First-principles data

Calculations on K2NiF4-type Ca2GeO4 (I4/mmm) (under 5 GPa) with PBEsol yield an atomic volume of 11.3 Å3/atom. In experiments on Ca2GeO4 (Pnma) at ambient pressure, the volume is 14.46 Å³/atom (295 K, diffraction).
With PBE, we obtain for Fe2CoPt intermetallic (R3m) an atomic volume of 12.9 Å3/atom.
Calculations on MgLa2Ge2 (magnesium lanthanum germanide) (P4/mbm) with PBEsol yield an atomic volume of 25.2 Å3/atom.
Calculations on Au2CuSn3 intermetallic (R-3c) (under 3 GPa) with PBEsol yield an atomic volume of 20.6 Å3/atom.
With PBEsol, we obtain for Ba2TiSnO6 (barium titanium tin oxide) (Amm2) an atomic volume of 13.6 Å3/atom.
Calculations on 27R-CSi (R3m) (uniaxial strain ∥ [1-100]: +1.2%) with PBEsol yield an atomic volume of 10.4 Å3/atom. In the lab, unstrained CSi (27-layer polytype, R3m) shows a volume of 10.34 Å³/atom (diffraction).
Calculations on Ge2MgO6Zn (R3) (uniaxial strain ∥ [0001]: +0.8%) with rigid-ion Morse (force field) yield an atomic volume of 9.9 Å3/atom.
Calculations on CuAlO2 (copper aluminum oxide) (P4/mmm) with PBE+D3(BJ) yield an atomic volume of 10.5 Å3/atom. Experiment gives CuAlO2 (R-3m) a volume of 10.04 Å³/atom (diffraction).
With r²SCAN, we obtain for La2SbF2Cl (P4mm) an atomic volume of 22.2 Å3/atom.
Calculations on NbMnC (Pnc2) (+3.6% uniaxial strain along [001]) with SevenNet-0 (machine-learned potential) yield an atomic volume of 12.1 Å3/atom.
Calculations on magnetite (Fe3O4) (Fd-3m) with MACE-MPA-0 (machine-learned potential) (remark: not the ground state) yield an atomic volume of 11.4 Å3/atom. Measurements on it find a volume of 10.57 Å³/atom (diffraction).
With PET-OMAD-S (machine-learned potential), we obtain for B6N5P (P31m) an atomic volume of 6.8 Å3/atom.